Crystal	Space group	Case	expt.	Theory	Remark	Result
ordered W₀.₅Mo₀.₅Se₂	P6̄m2, No. 187	neutral Se antisite on the Mo site, under -1.2% of biaxial strain in the (0001) plane, 24-atom cell, from the pure elements	-	r²SCAN+rVV10	doubtful: it includes the strain energy of another functional's geometry	energy of formation 6.06 eV
RuSe2	Pa-3	-	formation enthalpy -162.1 kJ/mol (298.15 K, static decomposition pressures)	DFT (PBEsol)	-	E_f -0.49 eV per atom
Ti₂NbVSi₈	C222, No. 21	-	-	PW91	-	density of states within about 0.4 eV of the Fermi energy 0.317 states/eV per atom
MgAg6Cl8	I4/mmm	S substituting for Cl (6-fold site), 1 in 16	-	DFT (PBEsol)	-	cell parameter a 7.708 Å; cell length c 10.78 Å; mean dopant–neighbour distance over the 6 closest atoms 2.496 Å; per-atom volume change ΔV/V0 0.260 %
AlCu	P-6m2	-	AlCu (η2, C2/m): formation enthalpy -39.9 kJ/mol, or -0.207 eV/atom	rSCAN	doubtful: it includes the strain energy of another functional's geometry	E_f -0.13 eV per atom
IrPt	R-3m	neutral Pt-on-Ir antisite, 32-atom cell	-	DFT (r2SCAN)	-	mean radial displacement of the defect's first coordination shell (positive outward) 0.022 Å; maximum change in position of a host atom 0.030 Å
ordered W₀.₅Mo₀.₅N	P3m1, No. 156	Hf incorporated on the W sublattice (site 2 of 2), 1 in 8	-	DFT (PBE)	-	cell parameter a 5.761 Å; cell length c 5.733 Å; mean dopant–neighbour distance over the 6 closest atoms 2.238 Å; per-atom volume change ΔV/V0 0.890 %
TiSnS₃Se	P3m1, No. 156	neutral S monovacancy (site 2 of 3), 24-atom cell	-	PBE+D3(BJ)	doubtful: the moment doesn't fit the electron count, so bands are partly filled on this k-mesh	calculated occupied-unoccupied gap 0.000 eV
SrZrIn6	P4/mmm	-	-	DFT (PBE)	-	C33 75.93 GPa; C44 27.49 GPa; Poisson's ratio (Voigt–Reuss–Hill average) 0.285
NbSiAs	-	(100) film, about 10 Å thick	-	DFT (PBEsol)	-	density of states within about 0.2 eV of the Fermi energy 0.406 states/eV per atom
WMoTe4	Pmn21	-	-	DFT (r2SCAN)	doubtful: it includes the strain energy of another functional's geometry	E_f -0.17 eV per atom
In₂GaAsSb₂	Imm2, No. 44	(010) surface, 6.7 Å film	-	DFT (PBE)	-	electron affinity 4.41 eV
CuNiTe₂	P3̄m1, No. 164	-	-	PET-OMat-S (machine-learned potential)	-	lowest zone-centre optic mode frequency (negative when imaginary) 86.46 cm-1
ordered Hf₀.₆Zr₀.₄N	C2/m, No. 12	Sc incorporated on the Zr sublattice, 1 in 6	-	PET-OMat-S (machine-learned potential)	-	energy of substitution -0.62 eV
TaNiAl₂	I4̄m2, No. 119	-	-	PW91	-	density of states within about 0.2 eV of the Fermi energy 0.785 states/eV per atom; average electron speed at the Fermi level 3.223 10⁵ m/s
TiGe₂O₆	C2, No. 5	(001) surface, 17.3 Å film	-	DFT (PBEsol)	-	specific surface energy 0.52 J/m^2